Simulation summary

Within GGA-PBEsol, ZrTi4Co (P4/mmm) is found to have a lattice constant a of 2.952 Å, a lattice constant c of 11.12 Å, a density of 5.857 g/cm³, a mean distance to the nearest neighbour of 2.698 Å and a shortest distance between two atoms of 2.556 Å.

A Ge-on-Al substitution in InAlTe₃ (R3m) (1 in 7) was studied in r2SCAN+rVV10, where its lattice constant a equals 4.166 Å, its lattice constant c equals 29.96 Å and its change in volume per atom equals 3.259 %.

Within r²SCAN, an Au-on-Cu substitution (6-fold site) in SrPtCu₄ (P-6m2) (1 in 24) is found to have a lattice constant a of 5.265 Å, a lattice constant c of 4.109 Å, a mean distance from the doped site to its 6 nearest neighbours of 2.588 Å and a change in volume per atom of 1.271 %.

Nb₂Mo₂CN₃ (P3m1) was studied in r²SCAN, where its lattice constant a equals 2.922 Å and its lattice constant c equals 11.50 Å.

Within rev-vdW-DF2, Ge₂Sb₂S₂Te₃ (Cm) is found to have a lattice constant a of 7.076 Å, a lattice constant b of 4.081 Å, a lattice constant c of 17.38 Å, a density of 5.582 g/cm³, a mean distance to the nearest neighbour of 2.802 Å and a mean distance from Sb to its 3 nearest neighbours of 2.845 Å.

Within GGA-PBEsol, an I-on-Te substitution in Mg₂CdHgTe₄ (I-4) (1 in 16) is found to have a lattice constant a of 6.534 Å, a lattice constant c of 12.90 Å, a mean distance from the doped site to its 4 nearest neighbours of 3.065 Å and a change in volume per atom of 1.655 %.

Hf₄Ru₅Zn (P4/mmm) was studied in r²SCAN, where its lattice constant a equals 3.216 Å and its lattice constant c equals 15.63 Å.

potassium germanium chloride (KGeCl₃) (P-1) was studied in HSE, where its lattice constant a equals 5.718 Å, its lattice constant b equals 7.048 Å and its lattice constant c equals 8.114 Å.

Measurements on Mo3Al (Pm-3n) find a = 4.95 Å (A15). A15 Mo3Al (Pm-3n) was studied in r²SCAN, where its lattice constant a equals 4.950 Å.

A Zr-on-Y substitution in YSc₂InN₄ (C2/m) (1 in 4) was studied in r²SCAN, where its lattice constant a equals 10.33 Å, its lattice constant b equals 4.631 Å, its lattice constant c equals 9.254 Å, its mean distance from the doped site to its 6 nearest neighbours equals 2.252 Å and its change in volume per atom equals -1.466 %.

A Fe-on-Pd substitution (site 2 of 2) in D022 VPd₃ (I4/mmm) (1 in 24) was studied in r²SCAN (remark: doubtful: the cells may be in different spin or electronic states, so their differences needn't come from the stated change), where its lattice constant a equals 3.871 Å, its lattice constant c equals 7.741 Å, its mean distance from the doped site to its 12 nearest neighbours equals 2.707 Å and its change in volume per atom equals 0.337 %.

Within rVV10, a C-on-S substitution (4-fold site) in Bi₂OS₂ (P4/nmm) (25% C) is found to have a lattice constant a of 3.961 Å, a lattice constant c of 13.92 Å and a change in volume per atom of -4.175 %.

Experiment gives SrUSe2O8 (P-1) a = 5.672, b = 6.763, c = 11.262 Å (single crystal, 193 K, single-crystal X-ray diffraction, on the paper's own axes). SrUSe₂O₈ (P-1) was studied in GGA-PBEsol, where its lattice constant a equals 5.697 Å, its lattice constant b equals 6.774 Å and its lattice constant c equals 11.27 Å.

A Cu-on-Co substitution (site 1 of 5) in Ru₄IrCo₅ (P3m1) (20% Cu) was studied in GGA-PBEsol, where its lattice constant a equals 2.634 Å, its lattice constant c equals 20.47 Å, its mean distance from the doped site to its 12 nearest neighbours equals 2.607 Å and its change in volume per atom equals 1.083 %.

Within r²SCAN, a S-on-As substitution in ZnSiPAs (I2₁2₁2₁) (1 in 8) is found to have a lattice constant a of 5.430 Å, a lattice constant b of 5.514 Å, a lattice constant c of 10.70 Å, a mean distance from the doped site to its 4 nearest neighbours of 2.414 Å and a change in volume per atom of -0.620 %.

calcium titanate (CaTiO₃) (R-3) was studied in HSE, where its lattice constant a equals 5.268 Å and its lattice constant c equals 15.05 Å.

Within r²SCAN, a Pd-on-Co substitution in a sheet of cobalt dioxide (CoO₂) (1 in 12) is found to have a lattice constant a of 2.815 Å, a height between the outermost atoms of 1.887 Å, a mean distance from the doped site to its 6 nearest neighbours of 1.975 Å and a change in area per atom of 2.822 %.

A Cd-on-Ga substitution in gallium monoxide (GaO) (Immm) (1 in 18) was studied in r²SCAN, where its lattice constant a equals 3.338 Å, its lattice constant b equals 3.954 Å, its lattice constant c equals 8.277 Å, its mean distance from the doped site to its 4 nearest neighbours equals 2.267 Å and its change in volume per atom equals 2.068 %.

Within r²SCAN, AlGa (Amm2) is found to have a lattice constant a of 8.934 Å, a lattice constant b of 2.746 Å and a lattice constant c of 8.590 Å.

Sb substituting for Sn (site 1 of 2) in MoReSn2S8 (P1) (1 in 6) was studied in r2SCAN+rVV10, where its lattice constant a equals 3.325 Å, its lattice constant b equals 6.218 Å, its lattice constant c equals 12.38 Å, its mean distance from the doped site to its 6 nearest neighbours equals 2.634 Å and its change in volume per atom equals -0.014 %.

A Fe-on-Co substitution in CoPtGe₂ (P2₁/m) (1 in 8) was studied in r²SCAN, where its lattice constant a equals 5.370 Å, its lattice constant b equals 3.544 Å, its lattice constant c equals 6.137 Å, its mean distance from the doped site to its 8 nearest neighbours equals 2.488 Å and its change in volume per atom equals 0.044 %.

A S-on-O substitution in La₃AlO (Pm-3m) (1 in 8) was studied in r²SCAN, where its lattice constant a equals 5.095 Å, its mean distance from the doped site to its 6 nearest neighbours equals 2.699 Å and its change in volume per atom equals 3.567 %.

Within r²SCAN, a Pb-on-Sn substitution (6-fold site) in AgIn₃Sn₂S₈ (R3m) (1 in 4) is found to have a lattice constant a of 7.823 Å, a lattice constant c of 19.20 Å, a mean distance from the doped site to its 6 nearest neighbours of 2.917 Å and a change in volume per atom of 1.633 %.

Within r²SCAN, InAl₅P₄As₂ (Pm) is found to have a lattice constant a of 6.871 Å, a lattice constant b of 3.966 Å and a lattice constant c of 9.711 Å.